Computed values

formula  symmetry  case  functional  remark  calculated bandgap [eV]  experimental value
ordered GaTe$_{0.5}$Se$_{0.5}$  R3m  biaxial ε$_∥$ = -0.75%, (0001) plane  HSE06@PBE  -  0.9  GaTe0.5Se0.5 (alloy, monoclinic, C2/m): band gap 1.8 eV (nanostructure, photoluminescence)
B2 MnV  -  -  WC  -  0.0  -
MoWZr$_2$S$_8$  Pm  biaxial ε$_∥$ = +3%, (001) plane  LDA  -  0.0  -
rock-salt PbTe  Fm-3m  -  HSE06@PBE  -  1.1  band gap 0.32 eV (298 K)
Bi$_2$Te  P-3m1  -  LDA  -  0.0  -
B1 RbCl  -  under 6 GPa  SCAN  -  6.3  RbCl (Fm-3m) at ambient pressure: band gap 8.29 eV
ordered Hf$_{0.5}$Zr$_{0.5}$O$_2$  Pmmn  -  GW (G0W0@PBE)  -  5.9  -
TiZrBa$_2$O$_6$  P4/mmm  [001] axis strained by +2.4%, remaining dimensions unchanged  PBE  -  1.8  unstrained TiZrBa2O6 (alloy, Pm-3m): band gap 3.3 eV (diffuse reflectance)
half-Heusler BiMgLi  -  -  HSE06  -  1.1  band gap 0.4 eV (antifluorite type)
zinc-blende GaN  F-43m  -  HSE06  -  2.8  band gap 3.23 eV (zincblende, 298 K)
ε-FeSi  P2$_1$3  -  LDA  doubtful: the gap is so narrow that the bands may be crossed or inverted  0.1  band gap 0.06 eV (electrical transport)
Mo2SeS3  -  sheet, +0.8% uniaxial strain along a shortest lattice vector  PW91  -  1.7  -